Simulation summary

CdZnTe2 (P3m1)
functional: PET-MAD-S 1.6 (machine-learned potential)
ΔEf: -0.56 eV atom⁻¹

Bi2BrI5, 2D sheet
functional: MS2
remark: doubtful: it includes the strain energy of another functional's geometry
ΔEf: -0.62 eV atom⁻¹

NbSSe (R3m), 2D sheet, 1L nanosheet
functional: PBE+D2
remark: doubtful: it includes the strain energy of another functional's geometry
ΔEf: -0.89 eV atom⁻¹

Pt4SSe7 (Pm), 2D sheet, 1L nanosheet
functional: DFT-PBEsol
remark: doubtful: it includes the strain energy of another functional's geometry
ΔEf: -0.35 eV atom⁻¹

In4AlGaN6 (Cm)
functional: optB86b-vdW
remark: doubtful: it includes the strain energy of another functional's geometry
ΔEf: -0.35 eV atom⁻¹

tetragonal CsO2
functional: DFT-PBE
ΔEf: -0.79 eV atom⁻¹
observed: formation enthalpy -286 kJ/mol (298 K)

Cs2PbSnBr6 (P4/mmm)
functional: DFT (r2SCAN)
remark: doubtful: it includes the strain energy of another functional's geometry
ΔEf: -1.54 eV atom⁻¹

Hf4Se5Te3 (Cm)
functional: PBE+D3(BJ)
ΔEf: -1.13 eV atom⁻¹

ilmenite-type LiAsO3 (R-3)
functional: SCAN
ΔEf: -1.80 eV atom⁻¹

Ru2IrNiSi8 (P2/m)
functional: DFT (LDA)
remark: doubtful: it includes the strain energy of another functional's geometry
ΔEf: -0.41 eV atom⁻¹

demicheleite-(Br) (BiSBr)
functional: PBE+D3(BJ)
ΔEf: -0.75 eV atom⁻¹
observed: formation enthalpy -168.2 kJ/mol (powder, 298 K, decomposition pressure measurements)

HfZrGeSiO8 (I-4)
functional: AM05
ΔEf: -2.85 eV atom⁻¹

MgZrN2 (R-3m)
functional: rVV10
remark: doubtful: it includes the strain energy of another functional's geometry
ΔEf: -1.48 eV atom⁻¹

HfSnSi2O8 (P1)
functional: MS2
remark: doubtful: it includes the strain energy of another functional's geometry
ΔEf: -2.61 eV atom⁻¹

ReMoSbS2 (Pm)
functional: DFT-PBEsol
ΔEf: -0.42 eV atom⁻¹

CoAsS (P2_13)
functional: DFT-PBE
remark: doubtful: it includes the strain energy of another functional's geometry
ΔEf: -0.44 eV atom⁻¹

Ag2BrI (R3m)
functional: PET-MAD-S 1.6+D3(BJ) (machine-learned potential)
ΔEf: -0.46 eV atom⁻¹

hexagonal GaTe (P6_3/mmc)
functional: PET-OMat-S (machine-learned potential)
remark: doubtful: it includes the strain energy of another functional's geometry
ΔEf: -0.35 eV atom⁻¹
observed: GaTe (C2/m): formation enthalpy -78 kJ/mol (298 K, calorimetry)

rock-salt ScN (Fm-3m)
functional: DFT-PBE
ΔEf: -2.00 eV atom⁻¹
observed: formation enthalpy -284.5 kJ/mol (single crystal, 298 K)

Au3CuSn4 (C2/m)
functional: PBE+D3
remark: doubtful: it includes the strain energy of another functional's geometry
ΔEf: -0.08 eV atom⁻¹

LiFeSSe (P3m1)
functional: DFT (r2SCAN)
ΔEf: -0.41 eV atom⁻¹

TaNb5O15 (P1)
functional: DFT-PBEsol
ΔEf: -2.75 eV atom⁻¹

SnGeSe2 (Pmc2_1)
functional: DFT (LDA)
remark: doubtful: it includes the strain energy of another functional's geometry
ΔEf: -0.30 eV atom⁻¹

InGaS3 (C2/m)
functional: DFT-PBEsol
ΔEf: -0.63 eV atom⁻¹

AlIn3P4 (P-43m)
functional: DFT-PBEsol
ΔEf: -0.31 eV atom⁻¹

YGaPb (P-62m)
functional: DFT-PBEsol
ΔEf: -0.44 eV atom⁻¹

CdHfO3 (Cm)
functional: revPBE
ΔEf: -2.23 eV atom⁻¹

Mo3GeSi5 (Cm)
functional: DFT-PBE
ΔEf: -0.40 eV atom⁻¹

rutile TiO2 (P4_2/mnm)
functional: DFT (LDA)
remark: doubtful: it includes the strain energy of another functional's geometry
ΔEf: -3.36 eV atom⁻¹
observed: formation enthalpy -943.9 kJ/mol (298 K, CODATA review of thermochemical data)

InGaTe2 (R-3m)
functional: MACE-MPA-0 (machine-learned potential)
ΔEf: -0.29 eV atom⁻¹

TiWC2 (R-3m)
functional: r²SCAN+SOC
remark: doubtful: it includes the strain energy of another functional's geometry
ΔEf: -0.53 eV atom⁻¹

Au3AgIn (P3m1)
functional: DFT-PBEsol
remark: doubtful: it includes the strain energy of another functional's geometry
ΔEf: -0.03 eV atom⁻¹